Computed values

With WC, we obtain for InAlBN3 in Cm (remark: doubtful: it includes the strain energy of another functional's geometry) a formation energy per atom of -0.6 eV atom⁻¹.
Calculations on Al2PAs in R3m with PET-OMAD-S (machine-learned potential) yield a formation energy per atom of -0.5 eV atom⁻¹.
With PBE+D4, we obtain for wurtzite BP a formation energy per atom of -0.5 eV atom⁻¹. Experiment gives BP (F-43m) a formation enthalpy of -115.5 kJ/mol (298 K, fluorine combustion calorimetry).
Calculations on ordered ZnGe<sub>0.5</sub>Si<sub>0.5</sub>N<sub>2</sub> in #7 with DFT (LDA) (remark: doubtful: it includes the strain energy of another functional's geometry) yield a formation energy per atom of -0.8 eV atom⁻¹.
With DFT (LDA), we obtain for LuNi<sub>2</sub>B<sub>2</sub>C in #139 (remark: doubtful: it includes the strain energy of another functional's geometry) a formation energy per atom of -0.5 eV atom⁻¹.
With rSCAN, we obtain for ordered Fe<sub>2</sub>Al<sub>0.5</sub>Ga<sub>0.5</sub>O<sub>4</sub> in #216 (remark: doubtful: it includes the strain energy of another functional's geometry) a formation energy per atom of -2.0 eV atom⁻¹.
Calculations on HfGeSi<sub>4</sub>N<sub>8</sub> in #6 with DFT (LDA) (remark: doubtful: it includes the strain energy of another functional's geometry) yield a formation energy per atom of -1.2 eV atom⁻¹.
Calculations on ordered Mg<sub>0.25</sub>Cd<sub>0.5</sub>Hg<sub>0.25</sub>Se in #25 with MACE-MPA-0 (machine-learned potential) yield a formation energy per atom of -0.7 eV atom⁻¹.
Calculations on GaS in #166 with r2SCAN+D3(BJ) (remark: doubtful: it includes the strain energy of another functional's geometry) yield a formation energy per atom of -0.8 eV atom⁻¹. When GaS (P63/mmc) is measured, the formation enthalpy is -50 kcal/mol (298 K).
Calculations on SnPt<sub>2</sub>Se<sub>6</sub> in #148 with r2SCAN+rVV10 (remark: doubtful: it includes the strain energy of another functional's geometry) yield a formation energy per atom of -0.5 eV atom⁻¹.
With MACE-MPA-0 (machine-learned potential), we obtain for CrCo in #123 a formation energy per atom of 0.1 eV atom⁻¹.
Calculations on orthorhombic ZnSiN2 in Pna21 with PBE+D3(BJ) (remark: doubtful: it includes the strain energy of another functional's geometry) yield a formation energy per atom of -0.8 eV atom⁻¹.
With DFT-PBEsol, we obtain for corundum-type In2O3 in R-3c (remark: doubtful: it includes the strain energy of another functional's geometry) a formation energy per atom of -1.6 eV atom⁻¹. When it is measured, the formation enthalpy is -925.92 kJ/mol (α, 298 K).
Calculations on YMn6Sn4Ge2 in P6/mmm with DFT-PBEsol (remark: doubtful: it includes the strain energy of another functional's geometry) yield a formation energy per atom of -0.3 eV atom⁻¹.
With DFT-PBEsol, we obtain for Ga2ScAlO6 in R3 a formation energy per atom of -2.6 eV atom⁻¹.
With DFT-PBEsol, we obtain for TiIrSi2 in Pmn21 (remark: doubtful: it includes the strain energy of another functional's geometry) a formation energy per atom of -0.7 eV atom⁻¹.
Calculations on SrZn<sub>5</sub> in #191 with PW91 (remark: doubtful: it includes the strain energy of another functional's geometry) yield a formation energy per atom of -0.2 eV atom⁻¹.
With PBEsol+D3, we obtain for Cd<sub>2</sub>ZnTe<sub>3</sub> in #6 a formation energy per atom of -0.2 eV atom⁻¹.
Calculations on Co<sub>3</sub>IrC in #221 with PET-OMat-S (machine-learned potential) yield a formation energy per atom of 0.3 eV atom⁻¹.
With PET-OMat-S (machine-learned potential), we obtain for ordered FeCo<sub>2</sub>In<sub>0.5</sub>Al<sub>0.5</sub> in #166 a formation energy per atom of -0.1 eV atom⁻¹.
With MS2, we obtain for TaMoN<sub>2</sub> in #164 (remark: doubtful: it includes the strain energy of another functional's geometry) a formation energy per atom of -0.7 eV atom⁻¹.
Calculations on Al3As2Sb in P3m1 with PBE+D3 (remark: doubtful: it includes the strain energy of another functional's geometry) yield a formation energy per atom of -0.3 eV atom⁻¹.
Calculations on LiFe<sub>6</sub>Ge<sub>4</sub> in #166 with DFT-PBEsol yield a formation energy per atom of -0.2 eV atom⁻¹.
Calculations on ordered Zr<sub>0.5</sub>Ti<sub>0.5</sub>Si in #31 with DFT-PBEsol yield a formation energy per atom of -0.9 eV atom⁻¹.